formula & space group & functional & volume [A^3/atom] & expt. \\
\hline
Ba$_2$ZnO$_3$ & C2/c & MACE-MPA-0 (machine-learned potential) & 18.3 & volume = 17.36 Å³/atom (diffraction) \\
NbMoS$_2$Se$_2$ & Cm & rVV10 & 20.4 & - \\
CoNiB$_2$ & C2/m & GGA-PBEsol & 7.7 & - \\
CaRhP & I4$_1$md & PET-MAD-S 1.6 (machine-learned potential) & 19.2 & - \\
Y$_3$CuAl$_5$ & P$\bar{6}$2m & PET-MAD-S 1.6 (machine-learned potential) & 20.3 & - \\
Zn3Ga5 & R-3m & r²SCAN & 16.7 & - \\
Pt3TiNi2Al9 & R3 & r²SCAN & 15.7 & - \\
Bi$_2$Se$_3$ & Cm & SevenNet-0+D3(BJ) (machine-learned potential) & 28.4 & Bi2Se3 (R-3m): volume = 28.38 Å³/atom (diffraction) \\
Ta$_6$Co$_7$ μ phase & - & EAM (force field) & 14.0 & - \\
CaCu3PdZn2 & Fmm2 & PET-OMAD-S (machine-learned potential) & 14.7 & - \\
ZnMg$_3$S$_4$ & Fmm2 & HSE & 21.9 & - \\
Sc$_2$Zn$_2$O$_5$ & P$\bar{3}$m1 & HSE & 12.4 & - \\